{"formula": "In3GaSe3S", "sg": "P3m1", "case": "neutral In-on-Se antisite (site 3 of 3), 32-atom cell", "xc": "LDA", "remark": "doubtful", "net spin moment of the cell [μB]": 0.017, "largest spin moment on one atom [μB]": 0.001}
{"formula": "Mg6ZnS7", "sg": "R-3m", "case": "S_{Mg}^0 (site 3 of 3), cell size N_atoms = 42", "xc": "r²SCAN+D3(BJ)", "theoretical gap between filled and empty levels [eV]": 0.590}
{"formula": "YPtSb", "sg": "F-43m", "xc": "HSE06", "theoretical smallest direct gap [eV]": 0.805, "lab value": "band gap = 0.16 eV (high-temperature resistivity)"}
{"formula": "InGaTe2", "sg": "R-3m", "case": "(11-20) surface, 8.5 Å film", "xc": "RPBE", "work function [eV]": 4.45}
{"formula": "ordered Hf0.5Zr0.25Ti0.25Se2", "sg": "P-3m1", "xc": "r²SCAN+D3(BJ)", "lattice constant a [Å]": 3.711, "lattice constant c [Å]": 24.55}
{"formula": "t-hafnium(IV) oxide", "case": "(100) facet, d_slab = 9.0 Å", "xc": "PBE", "electron affinity [eV]": 1.95, "lab value": "HfO2 (phase not stated): electron affinity = 2.7 eV"}
{"formula": "GeSi5N8", "sg": "I-4", "case": "neutral Si vacancy (site 2 of 2), 28-atom cell", "xc": "PBE", "remark": "doubtful", "largest spin moment on one atom [μB]": 0.480}
{"formula": "Ca2InN", "sg": "Cmcm", "case": "(001) facet, d_slab = 5.0 Å", "xc": "PBE", "remark": "doubtful", "density of states at the Fermi level [states/eV per atom]": 0.572}
{"formula": "SiTe2 (silicon ditelluride)", "sg": "I-42d", "case": "(110) facet, d_slab = 20.0 Å", "xc": "PBE", "ionization potential [eV]": 5.39}
{"formula": "WVS2Te2", "sg": "P-6m2", "case": "Nb substituting for V, 1 in 4", "xc": "PBE+D3(BJ)", "remark": "doubtful", "density of states within about 0.4 eV of the Fermi level [states/eV per atom]": 0.504}
{"formula": "tetragonal zirconium(IV) oxide", "case": "Hf_{Zr}, 1/8 substitution", "xc": "PBEsol", "lattice constant a [Å]": 3.583, "lattice constant c [Å]": 5.170, "change in volume per atom [%]": -0.348}
{"formula": "ordered In0.5Ga0.5As0.5Sb0.5", "sg": "Pmm2", "case": "Si_{Ga}, 1/8 substitution", "xc": "r2SCAN", "substitution energy [eV]": 1.33}
{"formula": "chalcopyrite CuGaSe2", "sg": "I-42d", "case": "(110) surface, 4.0 Å film", "xc": "HSE06", "ionization potential [eV]": 6.23}
{"formula": "NbWS3Se", "sg": "P3m1", "case": "Va_{Se}^0, cell size N_atoms = 24", "xc": "GFN1-xTB (tight binding)", "density of states within about 0.4 eV of the Fermi level [states/eV per atom]": 0.479}
{"formula": "TiBiRu2O6", "sg": "R3", "xc": "PBE", "net moment [μB per atom]": 0.09}
{"formula": "Sr4Bi2O", "sg": "I4/mmm", "case": "(100) surface, 10.1 Å film", "xc": "MACE-MPA-0+D3(BJ) (machine-learned potential)", "surface energy [J/m²]": 0.80}